cuprite copper(I) oxide (temperature: 300) was studied in Boltzmann equation in the hybrid HSE06, where its mean lattice thermal conductivity at 300 K by the Boltzmann equation in HSE06 equals 8.06 W/(m K), its lattice thermal conductivity in its worst direction at 300 K by the Boltzmann equation in HSE06 equals 8.06 W/(m K), its ratio of the best direction's lattice thermal conductivity to the worst's at 300 K by the Boltzmann equation in HSE06 equals 1.00, its mean width of the phonons, as a share of their frequency, at 300 K by the Boltzmann equation in HSE06 equals 1.24 % and its share of the lattice thermal conductivity that is tunnelling between modes at 300 K by the Boltzmann equation in HSE06 equals 1.98 %. Experiment gives it a thermal conductivity of 5.58 W/(m K) (cuprite, 299 K).
the Rb-Cd compound Rb3Cd7 (space group Cmmm) was studied in r²SCAN, where its bulk modulus equals 21 GPa.
Within Boltzmann equation in r²SCAN, CuGeAsS (space group R3m) (remark: without scattering by electrons) is found to have a ratio of the best direction's lattice thermal conductivity to the worst's at 300 K by the Boltzmann equation in r2SCAN of 1.19, a lattice thermal conductivity in its worst direction at 300 K by the Boltzmann equation in r2SCAN of 12.97 W/(m K) and a mean lattice thermal conductivity in r2SCAN at 300 K of 14.62 W/(m K).
Er3Pd2CuIn3 (space group P-62m) was studied in r²SCAN+rVV10, where its volume equals 20.4 Å³ per atom.
Within r²SCAN, sulvanite-type copper niobium sulfide is found to have a volume of 20.7 Å³ per atom. In experiments on it, the volume is 20.80 Å³/atom (294 K, diffraction).
the Hf-Tc-In compound Hf3Tc2In (space group P4/mmm) was studied in r²SCAN, where its shear modulus equals 75 GPa and its Young's modulus equals 192 GPa.
antiperovskite Mg3AsN (space group Pm-3m) was studied in r²SCAN, harmonic, where its lowest optical phonon at Γ (negative if imaginary) by r2SCAN equals 141 cm⁻¹, its highest phonon at Γ without the LO shift by r2SCAN equals 560 cm⁻¹, its lowest phonon among the waves that double the cell (negative if imaginary) by r2SCAN equals -49 cm⁻¹, its most imaginary phonon (negative, or 0 if there is none) by r2SCAN equals -49 cm⁻¹ and its top of the phonon spectrum by r2SCAN equals 630 cm⁻¹.
Within r²SCAN, the Mn-Rh-Al compound MnRhAl2 (space group P4/mmm) is found to have a bulk modulus of 131 GPa.